Lattice constant a, by material and method

### HoCuAs2 (P4/nmm)
| source | value | notes |
|---|---|---|
| lab | 3.868 Å | powder X-ray diffraction |
| DFT-PBEsol | 3.872 Å | calculated |

### chalcopyrite CuGaSe2
| source | value | notes |
|---|---|---|
| lab | 5.61 Å | chalcopyrite, 298 K |
| DFT-PBEsol | 5.575 Å | calculated |
| DFT (LDA) | 5.524 Å | calculated |
| PBE0 | 5.644 Å | calculated |
| BLYP | 5.797 Å | calculated |
| DFT-r2SCAN | 5.61 Å | calculated |

### hexagonal perovskite BaNiO3
| source | value | notes |
|---|---|---|
| lab | 5.64 Å | 2H hexagonal perovskite, powder, 300 K, XRD |
| lab | 5.635 Å | hexagonal, powder X-ray diffraction |
| lab | 5.625 Å | powder X-ray diffraction |
| DFT-r2SCAN | 5.649 Å | calculated |
| DFT-HSE06 | 5.645 Å | calculated |
| DFT-PBEsol | 5.585 Å | calculated |

### B2 TiPd
| source | value | notes |
|---|---|---|
| lab | 3.18 Å | diffraction |
| DFT-r2SCAN | 3.158 Å | calculated |
| DFT-PBE | 3.174 Å | calculated |
| DFT-PBEsol | 3.132 Å | calculated |

### anti-ThCr2Si2-type Er2BiO2
| source | value | notes |
|---|---|---|
| lab | 3.846 Å | 295 K, powder X-ray diffraction |
| lab | 3.845 Å | powder |
| DFT-PBEsol | 3.784 Å | calculated |

### 3R-AgGaO2
| source | value | notes |
|---|---|---|
| lab | 2.989 Å | 3-layer polytype, powder XRD |
| lab | 2.991 Å | 3-layer polytype, powder XRD |
| DFT (LDA) | 2.949 Å | calculated |
| DFT-HSE06 | 2.997 Å | calculated |
| DFT-PBEsol | 2.987 Å | calculated |
| DFT-r2SCAN | 2.991 Å | calculated |
| DFT-PBE | 3.034 Å | calculated |

### Ag4TeO4S (P213)
| source | value | notes |
|---|---|---|
| lab | 8.626 Å | powder X-ray diffraction |
| DFT-r2SCAN | 8.74 Å | calculated |
| DFT-PBEsol | 8.646 Å | calculated |

### Ho2SbO2 (I4/mmm)
| source | value | notes |
|---|---|---|
| lab | 3.828 Å | single crystal, 293 K, single-crystal X-ray diffraction |
| DFT-PBEsol | 3.79 Å | calculated |

### Cs2NaLuCl6 double perovskite (Fm-3m)
| source | value | notes |
|---|---|---|
| lab | 10.655 Å | elpasolite (cubic K2NaAlF6 type), powder X-ray diffraction |
| DFT-PBE | 10.83 Å | calculated |
| DFT-HSE06 | 10.77 Å | calculated |

### α-B2O3
| source | value | notes |
|---|---|---|
| lab | 4.33 Å | hexagonal |
| lab | 4.336 Å | diffraction |
| lab | 4.336 Å | - |
| DFT-r2SCAN | 4.346 Å | calculated |
| DFT-PBEsol | 4.351 Å | calculated |

### Li2IrSi3 (P63/mmc)
| source | value | notes |
|---|---|---|
| lab | 5.018 Å | 293 K, synchrotron powder X-ray diffraction |
| DFT-r2SCAN | 4.983 Å | calculated |

### Zr5CuSn3 (P63/mcm)
| source | value | notes |
|---|---|---|
| lab | 8.6 Å | X-ray diffraction |
| DFT-PBE | 8.672 Å | calculated |
| DFT-r2SCAN | 8.647 Å | calculated |
| DFT-PBEsol | 8.556 Å | calculated |